ordered Mg0.25Hg0.75Se (P-43m) / HSE06 / calculated band gap: 0.76 eV
half-Heusler NiZrGe (F-43m), anion: Ge / r2SCAN+rVV10 / energy of hydrolysis to GeH4: -1.37 eV per H₂O
Cu5CdSi8O24H4 (P-1) / r2SCAN+U+rVV10 / exfoliation energy: 15.3 meV/Å² / exfoliation energy without the dispersion term: 2.8 meV/Å²
PtBe (P4/mmm), (100) surface / r²SCAN / work function: 4.68 eV
Pd6Y2B (Fm-3m) / r²SCAN / magnetic moment: 0.00 μB/atom
ZnNiLi2Sb2 (I-42d) / r²SCAN / density: 5.73 g/cm³ / energy above competing phases: 65 meV/atom / cohesive energy: 2.80 eV/atom / states at Fermi level: 0.40 per eV per atom
W6Cu6BiBa11O36 (P1) / HSE06 / magnetic moment: 0.02 μB/atom
Bi2Sr9Te6 (P-1) / HSE06 / calculated least direct gap: 1.54 eV
CaAs2O6 (P63/mcm) / HSE06 / calculated band gap: 5.65 eV
Sn4LiSe8 (C2/m), (001) surface plane / r²SCAN / surface energy: 0.11 J/m2
Nb2TaMg (Cmme) / r²SCAN / formation energy: 0.05 eV/atom
ScCoGe (Pnma) / r²SCAN / shear modulus: 77 GPa / Young's modulus: 189 GPa
CuZn2Al (Pmm2) / r²SCAN / bulk modulus: 111 GPa
sodium metathioantimonite (NaSbS2) (R3) / r²SCAN / shear modulus: 8 GPa / Young's modulus: 19 GPa
dilithium tungstate (Li2WO4) (R-3) / PBE0 / volume: 13.7 Å³/atom [measured: volume 13.61 Å³/atom (diffraction)]
KCaLaF6 (Cmcm) / HSE06 / calculated band gap: 9.09 eV